According to DFT-r2SCAN, NbAu2 (P6/mmm) has a lattice parameter a of 4.661 angstrom and a c-axis length of 2.743 angstrom. In the lab, it shows a = 4.61, c = 2.72 Å (diffraction).
At the DFT-PBEsol level, CoCuO3 (R-3, No. 148) shows a lattice parameter a of 4.826 angstrom, a c-axis length of 13.28 angstrom, a density ρ of 6.342 g/cc, a mean NN distance of 1.869 angstrom and a minimum interatomic distance of 1.850 angstrom.
According to DFT-r2SCAN, TiCo2Pt (P4/mmm, No. 123) (remark: doubtful: a missing or small moment may come from starting with too little spin, or none) has a lattice parameter a of 3.704 angstrom and a c-axis length of 3.626 angstrom.
According to DFT-HSE06, SnGeO4 (Cmmm) has a lattice parameter a of 6.423 angstrom, a lattice parameter b of 6.540 angstrom, a c-axis length of 3.037 angstrom, a density ρ of 6.648 g/cc, a mean NN distance of 1.919 angstrom and a mean Sn–neighbor distance (6 nearest neighbors) of 2.040 angstrom.
At the DFT-r2SCAN level, substitutional Fe on the W site (FeW) in WO3 (P-421m, No. 113) (substitution level 1/8) shows a lattice parameter a of 7.483 angstrom, a c-axis length of 3.906 angstrom, a ⟨dNN⟩ (dopant site, 6-fold coordination) of 1.846 angstrom and a volume change per atom of -1.980 %.
At the r2SCAN+D3(BJ) level, In3GaTe2Se2 (Pm) shows a lattice parameter a of 7.109 angstrom, a lattice parameter b of 4.093 angstrom and a c-axis length of 8.947 angstrom.
According to DFT-r2SCAN, substitutional Sn on the Si site (SnSi) (site 2 of 5) in Ge9Si5 (Cm, No. 8) (substitution level 1/15) has a lattice parameter a of 17.28 angstrom, a lattice parameter b of 3.966 angstrom, a c-axis length of 9.712 angstrom, a ⟨dNN⟩ (dopant site, 4-fold coordination) of 2.586 angstrom and a volume change per atom of 1.431 %.
According to DFT-r2SCAN, substitutional Zn on the Al site (ZnAl) in YAlGeO5 (Pbam, No. 55) (substitution level 1/4) has a lattice parameter a of 7.242 angstrom, a lattice parameter b of 8.438 angstrom, a c-axis length of 5.631 angstrom, a ⟨dNN⟩ (dopant site, 6-fold coordination) of 1.999 angstrom and a volume change per atom of 1.582 %.
At the DFT-r2SCAN level, HfTi5N6 (P4/mmm) shows a lattice parameter a of 3.041 angstrom and a c-axis length of 12.88 angstrom.
At the DFT-r2SCAN level, SrZn4Si3 (P4/mmm, No. 123) shows a lattice parameter a of 4.330 angstrom and a c-axis length of 7.713 angstrom.
At the DFT-r2SCAN level, MgYZn (P-62m, No. 189) shows a lattice parameter a of 7.516 angstrom, a c-axis length of 4.155 angstrom, a density ρ of 4.377 g/cc, a mean NN distance of 2.902 angstrom and a mean Mg–neighbor distance (12 nearest neighbors) of 3.163 angstrom.
At the DFT-r2SCAN level, substitutional vanadium on the W site in hP12-WB2 (P63/mmc, No. 194) (substitution level 1/16) shows a lattice parameter a of 3.006 angstrom, a c-axis length of 13.93 angstrom, a ⟨dNN⟩ (dopant site, 10-fold coordination) of 2.304 angstrom and a volume change per atom of -0.585 %.